trigonal ordered ZnSe$_{0.5}$Te$_{0.5}$ (#156), +1.5% biaxial strain in the (11-20) plane by DFT (LDA) (remark: without LO-TO splitting) => highest phonon wavenumber at q = 0 (without LO–TO splitting) 213 cm⁻¹
HfSSe (P21/m), +1.6% uniaxial strain along [001] by r2SCAN+rVV10 (remark: without LO-TO splitting) => highest phonon wavenumber at q = 0 (without LO–TO splitting) 311 cm⁻¹
wurtzite InN (P63mc) by DFT (LDA) (remark: without LO-TO splitting) => highest phonon wavenumber at q = 0 (without LO–TO splitting) 582 cm⁻¹ [experiment: InN (F-43m): highest zone-centre phonon 457 cm⁻¹ (film, Raman scattering)]
trigonal F$_6$FeLiNa$_2$ (#164) by DFT (PBE) (remark: without LO-TO splitting) => highest phonon wavenumber at q = 0 (without LO–TO splitting) 619 cm⁻¹
orthorhombic ordered AgCuCl$_{1.5}$Br$_{0.5}$ (#25) by MACE-MPA-0 (machine-learned potential) (remark: without LO-TO splitting) => highest phonon wavenumber at q = 0 (without LO–TO splitting) 181 cm⁻¹
orthorhombic ScSi$_2$V (#51) by MACE-MPA-0 (machine-learned potential) (remark: without LO-TO splitting) => highest phonon wavenumber at q = 0 (without LO–TO splitting) 353 cm⁻¹
cubic ordered Cd$_{0.5}$Zn$_{0.5}$Ga$_2$O$_4$ (#216) by GFN1-xTB (tight binding) (remark: without LO-TO splitting) => highest phonon wavenumber at q = 0 (without LO–TO splitting) 530 cm⁻¹
cubic C (#227), +3% biaxial strain in the (110) plane, other dimensions held by PBEsol+D3(BJ) (remark: without LO-TO splitting) => highest phonon wavenumber at q = 0 (without LO–TO splitting) 1285 cm⁻¹ [experiment: unstrained C (diamond, Fd-3m): highest zone-centre phonon 1332 cm⁻¹ (single crystal, Raman)]
GeSb$_2$Te$_4$, 2D slab by PET-OMat-S (machine-learned potential) (remark: without LO-TO splitting) => highest phonon wavenumber at q = 0 (without LO–TO splitting) 173 cm⁻¹
trigonal C$_5$Si (#156), -0.75% biaxial strain in the (0001) plane by DFT (PBEsol) (remark: without LO-TO splitting) => highest phonon wavenumber at q = 0 (without LO–TO splitting) 1235 cm⁻¹
tetragonal OPb$_2$Te (#115) by rVV10 (remark: without LO-TO splitting) => highest phonon wavenumber at q = 0 (without LO–TO splitting) 131 cm⁻¹
PdSnSe (P213) by MACE-MPA-0 (machine-learned potential) (remark: without LO-TO splitting) => highest phonon wavenumber at q = 0 (without LO–TO splitting) 171 cm⁻¹
TaMn2 (P63/mmc), +1.6% biaxial strain in the (0001) plane, other dimensions held by CHGNet 0.3.0 (machine-learned potential) (remark: without LO-TO splitting) => highest phonon wavenumber at q = 0 (without LO–TO splitting) 192 cm⁻¹
GeCdZn2O4 (Pm) by MACE-MPA-0 (machine-learned potential) (remark: without LO-TO splitting) => highest phonon wavenumber at q = 0 (without LO–TO splitting) 550 cm⁻¹
hexagonal C$_2$WZr (#187), +2% biaxial strain in the (0001) plane by DFT (PBEsol) (remark: without LO-TO splitting) => highest phonon wavenumber at q = 0 (without LO–TO splitting) 672 cm⁻¹
cubic ordered SrZr$_{0.5}$Ti$_{0.5}$O$_3$ (#225) by rigid-ion Morse (force field) (remark: without LO-TO splitting) => highest phonon wavenumber at q = 0 (without LO–TO splitting) 927 cm⁻¹